DFT results

HISS predicts that the (001) Br3CdIn surface (space group Pnma) (thickness t = 15.1 Å) has a calculated minimum direct band gap of 3.118 eV.
r2SCAN predicts that the (11-20) Cd3MgTe5Zn surface (space group R3m) (thickness t = 4.5 Å) has an electron affinity (EA) of 3.13 eV.
PBEsol predicts that a tantalum-for-titanium substitution (site 2 of 2) in C4GaTi8 (space group C2/m) (1 out of 16) (remark: doubtful: it relaxed to a cell whose proportions differ from the given one's by over 8%) has a density of states within about 0.4 eV of the Fermi energy of 0.581 states/eV per atom.
r2SCAN predicts that the neutral scandium vacancy (site 2 of 2) in N7Sc4Y3 (space group R-3m) (42-atom supercell, referenced to the pure elements) has a ΔEf of 10.10 eV.
PBEsol gives ordered Cd0.6Zn0.4Te (space group I-4m2) a B0 of 45 GPa.
PBEsol gives a neutral W vacancy in UWB4 (space group Cmmm) (24-atom cell) a density of states within about 0.4 eV of the Fermi energy of 0.813 states/eV per atom, a spin polarization near the Fermi level of 10.00 % and a maximum local spin moment of 0.454 μB.
r²SCAN+rVV10 predicts that MoS2Se2W (space group Pmn2_1) has a unit-cell parameter a of 3.236 Å, a b-axis lattice constant of 12.95 Å and a unit cell dimension c of 5.594 Å.
r2SCAN predicts that a neutral Cu-on-Ti antisite in Ti2Cu3Al3 (space group Pmmm) (32-atom cell, from the pure elements) has a ΔEf of 1.01 eV.
HISS+SOC gives a sheet of HfPt4S4Se6 (space group Cm) (2 layers) a calculated energy band gap of 1.40 eV.
HSE06 gives the (111) Bi2Mg6N surface (space group Fm-3m) (thickness t = 5.2 Å) a density of states within about 0.2 eV of the Fermi energy of 0.326 states/eV per atom.
HSE06 gives a neutral oxygen interstitial defect in As2CsRu2 (space group I4/mmm) (supercell size: 25 atoms) a density of states within about 0.4 eV of the Fermi energy of 0.463 states/eV per atom.
r2SCAN gives a phosphorus-for-oxygen substitution (next to 1 Mg and 3 Ti) in karrooite (MgO5Ti2) (1 out of 30) a substitutional energy of 8.01 eV.
HSE06 predicts that a neutral Zn-on-Cd antisite in MgCdZn2Se4 (space group Pmm2) (32-atom cell) has an average outward displacement of the defect's nearest neighbors of -0.145 Å and a maximum displacement of a host atom from its unrelaxed position of 0.159 Å.
TM predicts that Na2ScSbS4 (space group P2/m) has an average volume per atom of 20.9 Å^3/atom.
HSE06 predicts that the neutral strontium vacancy in NO2SrTa (space group P4mm) (supercell size: 30 atoms) (remark: doubtful) has a net spin magnetisation per cell of 2 μB.
PBEsol gives the (100) Cu8In surface (space group I4/mmm) (thickness t = 7.8 Å) (remark: doubtful) an E_vac − EF of 4.57 eV.
PET-OMat-S+D3(BJ) (machine-learned potential) predicts that MgO3V (space group Cmcm) has an average volume per atom of 14.2 Å^3/atom. When MgO3V (Cmmm) is measured, the volume is 13.88 Å³/atom (diffraction).
HSE06 gives the (11-20) LaRu surface (space group P6_3/mmc) (thickness t = 9.7 Å) (remark: doubtful) a density of states within about 0.2 eV of the Fermi energy of 0.479 states/eV per atom.
HSE06 gives the (11-20) surface of Mg2Pd3Sn2 (space group R3m) (9.0 Å film) (remark: doubtful: it includes the strain energy of another functional's geometry) a surface energy σ of 0.98 J/m^2.
SevenNet-0 (machine-learned potential) gives CoFe3Ni12 (space group Amm2) a GH of 59.68 GPa, a Young's modulus E in the Hill approximation of 161.7 GPa, a maximum phonon frequency at Γ (simulation cell) of 307.1 1/cm, an enthalpy of mixing ΔH_mix from the I4/mmm end members CoNi3 and FeNi3 of 2.854 meV atom⁻¹, a Poisson's ratio νH in the Hill approximation of 0.355 and a polycrystalline longitudinal elastic wave velocity vl of 5.488 km/s.
r2SCAN gives the (100) surface of PdSeI2 (space group P-1) (12.3 Å film) an ionization potential of 5.57 eV.
HSE06 gives the (010) surface of artroeite (AlF3H2O2Pb) (thickness t = 11.6 Å) an electron affinity (EA) of 2.33 eV.
r2SCAN gives a cadmium-for-titanium substitution (15-fold site) in Si3Ti5 (space group P6_3/mcm) (1 out of 20) a substitutional energy of 2.00 eV.
PBEsol predicts that Mn substituting for Nb in NbGe2 (space group P3212) (1 in 9) has a unit-cell parameter a of 4.915 Å, a unit cell dimension c of 6.745 Å, a mean dopant–neighbour distance over the 10 closest atoms of 2.746 Å and a lattice volume change on a per-atom basis of -1.115 %.